DFT results

| Compound | Symmetry | Case | Functional | Remark | Result | experiment |
|---|---|---|---|---|---|---|
| BaCu2Se2 | Pnma | +3% biaxial strain in the (001) plane | LDA | - | volume 21.0 Å³/atom | unstrained BaCu2Se2 (Pnma): volume = 21.75 Å³/atom (diffraction) |
| TaCoNi | Cmcm, orthorhombic | - | MACE-MPA-0 (machine-learned potential) | - | polycrystalline shear modulus in the Voigt-Reuss-Hill approximation 88.90 GPa; aggregate Young's modulus Y (VRH) 238.2 GPa; Poisson's ratio (Hill) 0.340; vL (polycrystal) 5.393 km s⁻¹; polycrystalline shear wave velocity 2.656 km s⁻¹; elastic Debye temperature θD 376.5 K | - |
| Hf₄TiSSe₉ | Cm, monoclinic | - | rev-vdW-DF2 | - | volume 23.9 Å³/atom | - |
| Pb4GeS2Se3 | R-3m | - | r2SCAN | - | volume 26.8 Å³/atom | - |
| Lu3Ru2Zn4 | C2/m | - | r2SCAN | - | computed E_gap 0.00 eV | - |
| FeCoPd₆ | P4/mmm, tetragonal | under biaxial strain of -2.25% in the (001) plane | rVV10 | - | net magnetic moment μ 0.89 μ_B/atom | - |
| InAl₄P₄As | R3m, rhombohedral | in the unit cell of GaAl₄P₄As | HSE06 | - | computed E_gap 1.78 eV | - |
| SrMg2Sb2O8 | P-3 | on the lattice of SrMg2P2O8 | AM05 | - | effective mass of electrons 0.47 mₑ | - |
| C₂H₂N₆O₄ | P2₁/c, monoclinic | at 4 gigapascals | HSE06+D3(BJ) | - | computed E_gap 4.71 eV | - |
| Sr2Pt4Si3 | I-4m2 | - | PBEsol | - | index of refraction at 193 nm 1.518; k at 193 nm 1.543 | - |
| MnCN2 | P63/mmc | - | PET-OMat-S (machine-learned potential) | not the ground state | bulk modulus B0 116 GPa | - |
| AgBiTe₂ | P4/mmm, tetragonal | - | PET-OMAD-S (machine-learned potential) | - | total energy with respect to the R3̄m structure 98.41 meV/atom | - |
| CdAl₄Sb₄Se | R3m, rhombohedral | [112̄0] axis strained uniaxially by +1.2% | LDA | - | hole effective mass mh* harmonically averaged over directions 0.176 mₑ | - |
| C₂₈H₁₀F₈Se₄ | P2₁/c, monoclinic | - | r2SCAN+D3(BJ)+SOC | doubtful | effective mass of electrons 4.52 mₑ | - |
| Ti₃NbAl₈ | Cm, monoclinic | [010] axis strained uniaxially by +2% | MACE-MPA-0 (machine-learned potential) | - | volume 15.9 Å³/atom | - |
| Na2TeF6 | P312 | - | HSE06 | - | computed E_gap 4.90 eV | - |